- rhombohedral ZnBPO (R3m, rhombohedral), temperature: 300, grain: 2: r2SCAN κ_L along the highest-κ direction at 300 K (r2SCAN, BTE) 29.76 W/(m K), average lattice thermal conductivity κ_L at 300 K without isotope scattering (Boltzmann transport equation, r2SCAN) 30.32 W/(m K), four-phonon scattering fraction for heat-carrying modes at 300 K from the Boltzmann transport equation with r2SCAN 5.8 %, cutoff MFP giving half of the total lattice thermal conductivity at 300 K by the BTE with the r2SCAN meta-GGA 159.5 nm, κ_ph,a (300 K, r2SCAN BTE) 29.76 W/(m K), r2SCAN lattice thermal conductivity κ_L in the b direction at 300 K from the phonon Boltzmann equation 29.76 W/(m K)
- trigonal Ba4Y3AgAl4O15 (P3m1, trigonal), temperature: 300: r2SCAN κ_L along the highest-κ direction at 300 K (r2SCAN, BTE) 1.39 W/(m K), average lattice thermal conductivity κ_L at 300 K without isotope scattering (Boltzmann transport equation, r2SCAN) 1.06 W/(m K), four-phonon scattering fraction for heat-carrying modes at 300 K from the Boltzmann transport equation with r2SCAN 15.8 %, cutoff MFP giving half of the total lattice thermal conductivity at 300 K by the BTE with the r2SCAN meta-GGA 3.8 nm, κ_ph,a (300 K, r2SCAN BTE) 0.90 W/(m K), r2SCAN lattice thermal conductivity κ_L in the b direction at 300 K from the phonon Boltzmann equation 0.90 W/(m K)
- beta-cristobalite-type GeO2 (I-42d, tetragonal), temperature: 300, grain: 20: r2SCAN κ_L along the highest-κ direction at 300 K (r2SCAN, BTE) 11.91 W/(m K), average lattice thermal conductivity κ_L at 300 K without isotope scattering (Boltzmann transport equation, r2SCAN) 10.72 W/(m K), four-phonon scattering fraction for heat-carrying modes at 300 K from the Boltzmann transport equation with r2SCAN 40.3 %, cutoff MFP giving half of the total lattice thermal conductivity at 300 K by the BTE with the r2SCAN meta-GGA 24.1 nm, κ_ph,a (300 K, r2SCAN BTE) 11.91 W/(m K), r2SCAN lattice thermal conductivity κ_L in the b direction at 300 K from the phonon Boltzmann equation 11.91 W/(m K); vs lab value: GeO2 (P42/mnm): thermal conductivity = 52.9 W/(m K) (film, 1100 nm, along c, 300 K, time-domain thermoreflectance)
- orthorhombic YB3O6 (Pbcn, orthorhombic), temperature: 300: r2SCAN κ_L along the highest-κ direction at 300 K (r2SCAN, BTE) 9.26 W/(m K), average lattice thermal conductivity κ_L at 300 K without isotope scattering (Boltzmann transport equation, r2SCAN) 6.12 W/(m K), four-phonon scattering fraction for heat-carrying modes at 300 K from the Boltzmann transport equation with r2SCAN 8.0 %, cutoff MFP giving half of the total lattice thermal conductivity at 300 K by the BTE with the r2SCAN meta-GGA 14.2 nm, κ_ph,a (300 K, r2SCAN BTE) 3.77 W/(m K), r2SCAN lattice thermal conductivity κ_L in the b direction at 300 K from the phonon Boltzmann equation 4.73 W/(m K)
- SrZnO2 (Pnma): r2SCAN κ_L along the highest-κ direction at 300 K (r2SCAN, BTE) 6.47 W/(m K)
- SrSe3 (P4/n), temperature: 300: r2SCAN+rVV10 κ_L along the highest-κ direction at 300 K (r2SCAN, BTE) 1.12 W/(m K), average lattice thermal conductivity κ_L at 300 K without isotope scattering (Boltzmann transport equation, r2SCAN) 0.91 W/(m K), four-phonon scattering fraction for heat-carrying modes at 300 K from the Boltzmann transport equation with r2SCAN 8.7 %, cutoff MFP giving half of the total lattice thermal conductivity at 300 K by the BTE with the r2SCAN meta-GGA 10.4 nm, κ_ph,a (300 K, r2SCAN BTE) 0.80 W/(m K), r2SCAN lattice thermal conductivity κ_L in the b direction at 300 K from the phonon Boltzmann equation 0.80 W/(m K)
- monoclinic Be2B2O5 (P21, monoclinic), temperature: 300: r2SCAN κ_L along the highest-κ direction at 300 K (r2SCAN, BTE) 97.59 W/(m K), average lattice thermal conductivity κ_L at 300 K without isotope scattering (Boltzmann transport equation, r2SCAN) 75.36 W/(m K), four-phonon scattering fraction for heat-carrying modes at 300 K from the Boltzmann transport equation with r2SCAN 2.1 %, cutoff MFP giving half of the total lattice thermal conductivity at 300 K by the BTE with the r2SCAN meta-GGA 149.7 nm, κ_ph,a (300 K, r2SCAN BTE) 64.37 W/(m K), r2SCAN lattice thermal conductivity κ_L in the b direction at 300 K from the phonon Boltzmann equation 97.59 W/(m K)
- tetragonal AgGaTe2 (I-42d, tetragonal), temperature: 300: r2SCAN+rVV10 κ_L along the highest-κ direction at 300 K (r2SCAN, BTE) 1.56 W/(m K), average lattice thermal conductivity κ_L at 300 K without isotope scattering (Boltzmann transport equation, r2SCAN) 1.55 W/(m K), four-phonon scattering fraction for heat-carrying modes at 300 K from the Boltzmann transport equation with r2SCAN 27.1 %, cutoff MFP giving half of the total lattice thermal conductivity at 300 K by the BTE with the r2SCAN meta-GGA 38.3 nm, κ_ph,a (300 K, r2SCAN BTE) 1.56 W/(m K), r2SCAN lattice thermal conductivity κ_L in the b direction at 300 K from the phonon Boltzmann equation 1.56 W/(m K); vs lab value: thermal conductivity = 1 W/(m K) (chalcopyrite, 300 K)
- orthorhombic CaPtSn2O6 (Cmmm, orthorhombic), temperature: 300: r2SCAN (remark: without scattering by electrons) κ_L along the highest-κ direction at 300 K (r2SCAN, BTE) 20.42 W/(m K), average lattice thermal conductivity κ_L at 300 K without isotope scattering (Boltzmann transport equation, r2SCAN) 19.18 W/(m K), κ_ph,a (300 K, r2SCAN BTE) 20.42 W/(m K), r2SCAN lattice thermal conductivity κ_L in the b direction at 300 K from the phonon Boltzmann equation 15.87 W/(m K), lattice thermal conductivity along the c axis at 300 K (BTE, r2SCAN) 20.35 W/(m K)
- tetragonal Cd8SbAsP2I4 (P-4, tetragonal): r2SCAN+rVV10 κ_L along the highest-κ direction at 300 K (r2SCAN, BTE) 0.61 W/(m K)
- tetragonal CdGa2SnP4 (I-4, tetragonal), temperature: 300: r2SCAN+rVV10 κ_L along the highest-κ direction at 300 K (r2SCAN, BTE) 27.32 W/(m K), average lattice thermal conductivity κ_L at 300 K without isotope scattering (Boltzmann transport equation, r2SCAN) 28.77 W/(m K), four-phonon scattering fraction for heat-carrying modes at 300 K from the Boltzmann transport equation with r2SCAN 13.7 %, cutoff MFP giving half of the total lattice thermal conductivity at 300 K by the BTE with the r2SCAN meta-GGA 401.5 nm, κ_ph,a (300 K, r2SCAN BTE) 27.32 W/(m K), r2SCAN lattice thermal conductivity κ_L in the b direction at 300 K from the phonon Boltzmann equation 27.32 W/(m K)
- orthorhombic HgAsP (Pna21, orthorhombic), temperature: 300: r2SCAN+rVV10 κ_L along the highest-κ direction at 300 K (r2SCAN, BTE) 1.30 W/(m K), average lattice thermal conductivity κ_L at 300 K without isotope scattering (Boltzmann transport equation, r2SCAN) 1.09 W/(m K), four-phonon scattering fraction for heat-carrying modes at 300 K from the Boltzmann transport equation with r2SCAN 20.1 %, cutoff MFP giving half of the total lattice thermal conductivity at 300 K by the BTE with the r2SCAN meta-GGA 66.3 nm, κ_ph,a (300 K, r2SCAN BTE) 1.12 W/(m K), r2SCAN lattice thermal conductivity κ_L in the b direction at 300 K from the phonon Boltzmann equation 0.85 W/(m K)
- orthorhombic Ba2HgTe3 (Pnma, orthorhombic), temperature: 300: r2SCAN κ_L along the highest-κ direction at 300 K (r2SCAN, BTE) 0.74 W/(m K), average lattice thermal conductivity κ_L at 300 K without isotope scattering (Boltzmann transport equation, r2SCAN) 0.58 W/(m K), four-phonon scattering fraction for heat-carrying modes at 300 K from the Boltzmann transport equation with r2SCAN 10.3 %, cutoff MFP giving half of the total lattice thermal conductivity at 300 K by the BTE with the r2SCAN meta-GGA 14.8 nm, κ_ph,a (300 K, r2SCAN BTE) 0.54 W/(m K), r2SCAN lattice thermal conductivity κ_L in the b direction at 300 K from the phonon Boltzmann equation 0.74 W/(m K)
- orthorhombic Cd2SbAs (Pca21, orthorhombic), temperature: 300: r2SCAN+rVV10 κ_L along the highest-κ direction at 300 K (r2SCAN, BTE) 1.11 W/(m K), average lattice thermal conductivity κ_L at 300 K without isotope scattering (Boltzmann transport equation, r2SCAN) 0.95 W/(m K), four-phonon scattering fraction for heat-carrying modes at 300 K from the Boltzmann transport equation with r2SCAN 17.8 %, cutoff MFP giving half of the total lattice thermal conductivity at 300 K by the BTE with the r2SCAN meta-GGA 43.0 nm, κ_ph,a (300 K, r2SCAN BTE) 0.84 W/(m K), r2SCAN lattice thermal conductivity κ_L in the b direction at 300 K from the phonon Boltzmann equation 0.89 W/(m K)
- HfGeO4 (I41/amd), temperature: 300: r2SCAN κ_L along the highest-κ direction at 300 K (r2SCAN, BTE) 14.29 W/(m K), average lattice thermal conductivity κ_L at 300 K without isotope scattering (Boltzmann transport equation, r2SCAN) 13.04 W/(m K), four-phonon scattering fraction for heat-carrying modes at 300 K from the Boltzmann transport equation with r2SCAN 4.1 %, cutoff MFP giving half of the total lattice thermal conductivity at 300 K by the BTE with the r2SCAN meta-GGA 49.6 nm, κ_ph,a (300 K, r2SCAN BTE) 12.27 W/(m K), r2SCAN lattice thermal conductivity κ_L in the b direction at 300 K from the phonon Boltzmann equation 12.27 W/(m K)
- tetragonal Cs2Cd3Te4 (P42/mcm, tetragonal): r2SCAN+rVV10 κ_L along the highest-κ direction at 300 K (r2SCAN, BTE) 0.75 W/(m K)
- rhombohedral ZnBeSeS (R3m, rhombohedral), temperature: 300: r2SCAN+rVV10 κ_L along the highest-κ direction at 300 K (r2SCAN, BTE) 32.34 W/(m K), average lattice thermal conductivity κ_L at 300 K without isotope scattering (Boltzmann transport equation, r2SCAN) 33.78 W/(m K), four-phonon scattering fraction for heat-carrying modes at 300 K from the Boltzmann transport equation with r2SCAN 8.9 %, cutoff MFP giving half of the total lattice thermal conductivity at 300 K by the BTE with the r2SCAN meta-GGA 216.1 nm, κ_ph,a (300 K, r2SCAN BTE) 32.34 W/(m K), r2SCAN lattice thermal conductivity κ_L in the b direction at 300 K from the phonon Boltzmann equation 32.34 W/(m K)
- tetragonal CuAl4As3Te2 (I-4m2, tetragonal), temperature: 300: r2SCAN κ_L along the highest-κ direction at 300 K (r2SCAN, BTE) 18.92 W/(m K), average lattice thermal conductivity κ_L at 300 K without isotope scattering (Boltzmann transport equation, r2SCAN) 15.42 W/(m K), four-phonon scattering fraction for heat-carrying modes at 300 K from the Boltzmann transport equation with r2SCAN 17.3 %, cutoff MFP giving half of the total lattice thermal conductivity at 300 K by the BTE with the r2SCAN meta-GGA 79.0 nm, κ_ph,a (300 K, r2SCAN BTE) 18.92 W/(m K), r2SCAN lattice thermal conductivity κ_L in the b direction at 300 K from the phonon Boltzmann equation 18.92 W/(m K)
- Zn4CoS5 (I-4), temperature: 300: r2SCAN (remark: without scattering by spins) κ_L along the highest-κ direction at 300 K (r2SCAN, BTE) 36.54 W/(m K), average lattice thermal conductivity κ_L at 300 K without isotope scattering (Boltzmann transport equation, r2SCAN) 39.27 W/(m K), κ_ph,a (300 K, r2SCAN BTE) 36.54 W/(m K), r2SCAN lattice thermal conductivity κ_L in the b direction at 300 K from the phonon Boltzmann equation 36.54 W/(m K), lattice thermal conductivity along the c axis at 300 K (BTE, r2SCAN) 34.78 W/(m K)
- K3V5O14 (P-1), temperature: 300: r2SCAN+rVV10 κ_L along the highest-κ direction at 300 K (r2SCAN, BTE) 0.85 W/(m K), average lattice thermal conductivity κ_L at 300 K without isotope scattering (Boltzmann transport equation, r2SCAN) 0.72 W/(m K), four-phonon scattering fraction for heat-carrying modes at 300 K from the Boltzmann transport equation with r2SCAN 10.5 %, cutoff MFP giving half of the total lattice thermal conductivity at 300 K by the BTE with the r2SCAN meta-GGA 10.4 nm, κ_ph,a (300 K, r2SCAN BTE) 0.80 W/(m K), r2SCAN lattice thermal conductivity κ_L in the b direction at 300 K from the phonon Boltzmann equation 0.77 W/(m K)
- ThMo6Se2S6 (R-3), temperature: 300: r2SCAN κ_L along the highest-κ direction at 300 K (r2SCAN, BTE) 4.05 W/(m K), average lattice thermal conductivity κ_L at 300 K without isotope scattering (Boltzmann transport equation, r2SCAN) 3.54 W/(m K), four-phonon scattering fraction for heat-carrying modes at 300 K from the Boltzmann transport equation with r2SCAN 8.7 %, cutoff MFP giving half of the total lattice thermal conductivity at 300 K by the BTE with the r2SCAN meta-GGA 40.0 nm, κ_ph,a (300 K, r2SCAN BTE) 3.17 W/(m K), r2SCAN lattice thermal conductivity κ_L in the b direction at 300 K from the phonon Boltzmann equation 3.17 W/(m K)
- HfSiO4 (I41/amd), temperature: 300: r2SCAN κ_L along the highest-κ direction at 300 K (r2SCAN, BTE) 22.16 W/(m K), average lattice thermal conductivity κ_L at 300 K without isotope scattering (Boltzmann transport equation, r2SCAN) 20.43 W/(m K), four-phonon scattering fraction for heat-carrying modes at 300 K from the Boltzmann transport equation with r2SCAN 3.0 %, cutoff MFP giving half of the total lattice thermal conductivity at 300 K by the BTE with the r2SCAN meta-GGA 88.6 nm, κ_ph,a (300 K, r2SCAN BTE) 19.35 W/(m K), r2SCAN lattice thermal conductivity κ_L in the b direction at 300 K from the phonon Boltzmann equation 19.35 W/(m K); vs lab value: thermal conductivity = 13.3 W/(m K) (polycrystal, 97.6% dense, 303 K, laser flash and hot disk)
- tetragonal ZnBeO2 (I-42d, tetragonal), temperature: 300, grain: 20: r2SCAN κ_L along the highest-κ direction at 300 K (r2SCAN, BTE) 28.43 W/(m K), average lattice thermal conductivity κ_L at 300 K without isotope scattering (Boltzmann transport equation, r2SCAN) 28.34 W/(m K), four-phonon scattering fraction for heat-carrying modes at 300 K from the Boltzmann transport equation with r2SCAN 4.1 %, cutoff MFP giving half of the total lattice thermal conductivity at 300 K by the BTE with the r2SCAN meta-GGA 164.8 nm, κ_ph,a (300 K, r2SCAN BTE) 28.43 W/(m K), r2SCAN lattice thermal conductivity κ_L in the b direction at 300 K from the phonon Boltzmann equation 28.43 W/(m K)
- trigonal CaSiTeO6 (P312, trigonal), temperature: 300: r2SCAN κ_L along the highest-κ direction at 300 K (r2SCAN, BTE) 17.17 W/(m K), average lattice thermal conductivity κ_L at 300 K without isotope scattering (Boltzmann transport equation, r2SCAN) 13.78 W/(m K), four-phonon scattering fraction for heat-carrying modes at 300 K from the Boltzmann transport equation with r2SCAN 2.8 %, cutoff MFP giving half of the total lattice thermal conductivity at 300 K by the BTE with the r2SCAN meta-GGA 46.2 nm, κ_ph,a (300 K, r2SCAN BTE) 17.17 W/(m K), r2SCAN lattice thermal conductivity κ_L in the b direction at 300 K from the phonon Boltzmann equation 17.17 W/(m K)
- trigonal Si8BC8P (P3m1, trigonal), temperature: 300, grain: 20: r2SCAN+rVV10 κ_L along the highest-κ direction at 300 K (r2SCAN, BTE) 398.38 W/(m K), average lattice thermal conductivity κ_L at 300 K without isotope scattering (Boltzmann transport equation, r2SCAN) 427.15 W/(m K), four-phonon scattering fraction for heat-carrying modes at 300 K from the Boltzmann transport equation with r2SCAN 1.3 %, cutoff MFP giving half of the total lattice thermal conductivity at 300 K by the BTE with the r2SCAN meta-GGA 485.1 nm, κ_ph,a (300 K, r2SCAN BTE) 398.38 W/(m K), r2SCAN lattice thermal conductivity κ_L in the b direction at 300 K from the phonon Boltzmann equation 398.38 W/(m K)
- IrSbTe (P213), temperature: 300: r2SCAN κ_L along the highest-κ direction at 300 K (r2SCAN, BTE) 17.75 W/(m K), average lattice thermal conductivity κ_L at 300 K without isotope scattering (Boltzmann transport equation, r2SCAN) 18.50 W/(m K), four-phonon scattering fraction for heat-carrying modes at 300 K from the Boltzmann transport equation with r2SCAN 4.2 %, cutoff MFP giving half of the total lattice thermal conductivity at 300 K by the BTE with the r2SCAN meta-GGA 74.6 nm, κ_ph,a (300 K, r2SCAN BTE) 17.75 W/(m K), r2SCAN lattice thermal conductivity κ_L in the b direction at 300 K from the phonon Boltzmann equation 17.75 W/(m K)
- tetragonal BeSiAs2 (P-42c, tetragonal), temperature: 300: r2SCAN κ_L along the highest-κ direction at 300 K (r2SCAN, BTE) 110.52 W/(m K), average lattice thermal conductivity κ_L at 300 K without isotope scattering (Boltzmann transport equation, r2SCAN) 110.34 W/(m K), four-phonon scattering fraction for heat-carrying modes at 300 K from the Boltzmann transport equation with r2SCAN 11.9 %, cutoff MFP giving half of the total lattice thermal conductivity at 300 K by the BTE with the r2SCAN meta-GGA 392.8 nm, κ_ph,a (300 K, r2SCAN BTE) 108.12 W/(m K), r2SCAN lattice thermal conductivity κ_L in the b direction at 300 K from the phonon Boltzmann equation 108.12 W/(m K)
- GeAsTe3 (R-3), temperature: 300: r2SCAN+rVV10 κ_L along the highest-κ direction at 300 K (r2SCAN, BTE) 1.78 W/(m K), average lattice thermal conductivity κ_L at 300 K without isotope scattering (Boltzmann transport equation, r2SCAN) 1.39 W/(m K), four-phonon scattering fraction for heat-carrying modes at 300 K from the Boltzmann transport equation with r2SCAN 9.5 %, cutoff MFP giving half of the total lattice thermal conductivity at 300 K by the BTE with the r2SCAN meta-GGA 39.6 nm, κ_ph,a (300 K, r2SCAN BTE) 1.78 W/(m K), r2SCAN lattice thermal conductivity κ_L in the b direction at 300 K from the phonon Boltzmann equation 1.78 W/(m K)
- rhombohedral NiZr(BO3)2 (R-3, rhombohedral), temperature: 300: r2SCAN (remark: without scattering by spins) κ_L along the highest-κ direction at 300 K (r2SCAN, BTE) 9.44 W/(m K), average lattice thermal conductivity κ_L at 300 K without isotope scattering (Boltzmann transport equation, r2SCAN) 9.33 W/(m K), κ_ph,a (300 K, r2SCAN BTE) 9.44 W/(m K), r2SCAN lattice thermal conductivity κ_L in the b direction at 300 K from the phonon Boltzmann equation 9.44 W/(m K), lattice thermal conductivity along the c axis at 300 K (BTE, r2SCAN) 8.29 W/(m K)
- wurtzite AlN (P63mc), temperature: 300, grain: 20: r2SCAN κ_L along the highest-κ direction at 300 K (r2SCAN, BTE) 349.21 W/(m K), average lattice thermal conductivity κ_L at 300 K without isotope scattering (Boltzmann transport equation, r2SCAN) 336.96 W/(m K), four-phonon scattering fraction for heat-carrying modes at 300 K from the Boltzmann transport equation with r2SCAN 2.1 %, cutoff MFP giving half of the total lattice thermal conductivity at 300 K by the BTE with the r2SCAN meta-GGA 273.3 nm, κ_ph,a (300 K, r2SCAN BTE) 349.21 W/(m K), r2SCAN lattice thermal conductivity κ_L in the b direction at 300 K from the phonon Boltzmann equation 349.21 W/(m K); vs lab value: thermal conductivity = 180 W/(m K) (substrate ceramic)
- orthorhombic ZnGa2ON2 (Cmc21, orthorhombic), temperature: 300: r2SCAN κ_L along the highest-κ direction at 300 K (r2SCAN, BTE) 50.14 W/(m K), average lattice thermal conductivity κ_L at 300 K without isotope scattering (Boltzmann transport equation, r2SCAN) 49.51 W/(m K), four-phonon scattering fraction for heat-carrying modes at 300 K from the Boltzmann transport equation with r2SCAN 6.3 %, cutoff MFP giving half of the total lattice thermal conductivity at 300 K by the BTE with the r2SCAN meta-GGA 316.3 nm, κ_ph,a (300 K, r2SCAN BTE) 43.64 W/(m K), r2SCAN lattice thermal conductivity κ_L in the b direction at 300 K from the phonon Boltzmann equation 47.92 W/(m K)
- neighborite (NaMgF3), temperature: 300: r2SCAN κ_L along the highest-κ direction at 300 K (r2SCAN, BTE) 3.88 W/(m K), average lattice thermal conductivity κ_L at 300 K without isotope scattering (Boltzmann transport equation, r2SCAN) 3.80 W/(m K), four-phonon scattering fraction for heat-carrying modes at 300 K from the Boltzmann transport equation with r2SCAN 20.0 %, cutoff MFP giving half of the total lattice thermal conductivity at 300 K by the BTE with the r2SCAN meta-GGA 8.0 nm, κ_ph,a (300 K, r2SCAN BTE) 3.59 W/(m K), r2SCAN lattice thermal conductivity κ_L in the b direction at 300 K from the phonon Boltzmann equation 3.84 W/(m K)